DFT results

ScHf2N3 (P-3m1); the Boltzmann equation for a metal (on r2SCAN's electron-phonon coupling, with PBEsol's spin-orbit correction); mean free path of electrons at 300 K in r2SCAN, with any correction for spin-orbit coupling 6.7 nm; phonon-limited resistivity at 300 K in r2SCAN, with any correction for spin-orbit coupling 15.10 μΩ cm; resistivity at 300 K of a square wire 8 nm wide in r2SCAN, with any correction for spin-orbit coupling 24.9 μΩ cm; Drude lifetime of the electrons at 300 K 6.49 fs; ratio of the highest to the lowest resistivity by direction in r2SCAN, with any correction for spin-orbit coupling 1.14; phonon-limited resistivity at 300 K along the best direction in r2SCAN, with any correction for spin-orbit coupling 14.49 μΩ cm
Sc5Ni2Al3 (Cmcm); GGA-PBEsol; phonon-limited resistivity at 300 K 91.5 μΩ cm
Sc2Sn5 (Pmmn); GGA-PBEsol; energy of formation -0.47 eV/atom
Ba3In3N5 (C2/c); Boltzmann equation in r2SCAN; share of the lattice thermal conductivity that is tunnelling between modes at 300 K by the Boltzmann equation in r2SCAN 34.98 %; mean width of the phonons, as a share of their frequency, in r2SCAN at 300 K 3.1 %
La2O2Te (lanthanum oxytelluride) (P-3m1); r2SCAN+rVV10; volume 22.4 Å³/atom; vs lab value: La2O2Te (I4/mmm): volume = 22.13 Å³/atom (diffraction)
Y4Mg3Sn (Im-3m); r²SCAN; volume 26.8 Å³/atom
MgSiAsP (Cc), temperature: 300; Boltzmann equation in r2SCAN; mean lattice thermal conductivity at 300 K by the Boltzmann equation in r2SCAN 18.64 W/(m K); lattice thermal conductivity in its worst direction at 300 K by the Boltzmann equation in r2SCAN 17.31 W/(m K); ratio of the best direction's lattice thermal conductivity to the worst's at 300 K by the Boltzmann equation in r2SCAN 1.21; mean width of the phonons, as a share of their frequency, at 300 K by the Boltzmann equation in r2SCAN 0.66 %; share of the lattice thermal conductivity that is tunnelling between modes at 300 K by the Boltzmann equation in r2SCAN 0.42 %
Ta4MoC4 (I4/m); the Boltzmann equation for a metal (r2SCAN, scaled by Ziman's formula, with PBEsol's spin-orbit correction); phonon-limited resistivity at 77 K by Ziman's formula in r2SCAN, with any correction for spin-orbit coupling 3.81 μΩ cm
MgAl2Ge2 (P-3m1); optB86b-vdW; energy of formation -0.12 eV/atom
NdAlGe (I41md), (1 1 2) face; r²SCAN; surface energy 0.98 J/m2
Si (silicon) (Ia-3); r2SCAN with spin-orbit coupling; inversion energy by r2SCAN (negative if inverted) -0.51 eV
Cu2ZnSiTe3S (Cm); r2SCAN+rVV10; volume 23.9 Å³/atom
Er3GaS6 (Cmc21); r2SCAN+rVV10; hydrostatic piezoelectric coefficient 0.6 pC/N; least principal strain coefficient in a field along the polar axis -1.27 pC/N; largest piezoelectric shear coefficient 2.6 pC/N; largest coupling of a shear thickness vibration 0.2 %
GdNiC2 (Amm2); r²SCAN; density 8.01 g/cm³; energy above competing phases -65 meV/atom; cohesive energy 6.36 eV/atom; states at Fermi level 0.25 per eV per atom
NaTaN2 (R-3m), (0001) face; r2SCAN+rVV10; surface energy 1.35 J/m2
Ba3GeO4 (Pmn21); r2SCANh; theoretical band gap 3.55 eV
LiAg3 (I4/mmm); r²SCAN; phonon-limited resistivity at 300 K along the best direction in r2SCAN 3.58 μΩ cm
Tl3AgTe2 (P21/c); r2SCAN+rVV10; density 8.84 g/cm³; energy above competing phases -1 meV/atom; cohesive energy 2.83 eV/atom
Nb8Os (I4/mmm), (2 1 1) face; r²SCAN; work function 3.96 eV
Th2Ge (I4/mcm); the Boltzmann equation for a metal (on r2SCAN's electron-phonon coupling, with PBEsol's spin-orbit correction); mean free path of electrons at 300 K in r2SCAN, with any correction for spin-orbit coupling 7.0 nm; phonon-limited resistivity at 300 K 26.77 μΩ cm; resistivity at 300 K of a square wire 8 nm wide in r2SCAN, with any correction for spin-orbit coupling 32.5 μΩ cm; Drude lifetime of the electrons at 300 K in r2SCAN, with any correction for spin-orbit coupling 13.1 fs; ratio of the highest to the lowest resistivity by direction in r2SCAN, with any correction for spin-orbit coupling 1.48; phonon-limited resistivity at 300 K along the best direction in r2SCAN, with any correction for spin-orbit coupling 21.00 μΩ cm
Mg3IrO6 (R-3); r²SCAN; free path beyond which half of the heat is carried at 300 K by the Boltzmann equation in r2SCAN 42.8 nm; share of the heat-carrying phonons' scattering that is by four-phonon collisions in r2SCAN at 300 K 4.86 %
SrIn2Se4 (Fddd); r2SCANh, of the electrons alone, at long wavelengths; birefringence 0.322; refractive index 2.388
Cd4TeS3 (R3m); QSGW with the vertex; band gap by QSGW with the vertex 1.18 eV; least direct gap by QSGW with the vertex 1.18 eV
MgHfN2 (I41/amd); r2SCAN+rVV10; volume 11.1 Å³/atom